{"compound": "cubic perovskite strontium tin oxide", "method": "PBEsol", "remark": "without LO-TO splitting", "ω_max(Γ) [cm⁻¹]": 691}
{"compound": "ZrV₃Si₄", "space_group": "Pmm2, #25", "method": "PET-OMat-S (machine-learned potential)", "remark": "doubtful: it relaxed to a cell whose proportions differ from the given one's by over 8%; without LO-TO splitting", "ω_max(Γ) [cm⁻¹]": 418}
{"compound": "TaNbN₂", "space_group": "P6̄m2, #187", "method": "PET-OMat-S (machine-learned potential)", "remark": "without LO-TO splitting", "ω_max(Γ) [cm⁻¹]": 633}
{"compound": "Sb₂Te₃ (diantimony tritelluride)", "space_group": "R3̄m, #166", "system": "biaxially strained by -1.5% in the (0001) plane", "method": "MACE-MPA-0+D3(BJ) (machine-learned potential)", "remark": "without LO-TO splitting", "ω_max(Γ) [cm⁻¹]": 178, "lab value": "unstrained Sb2Te3 (rhombohedral, R-3m): highest zone-centre phonon = 165 cm⁻¹ (Raman spectroscopy)"}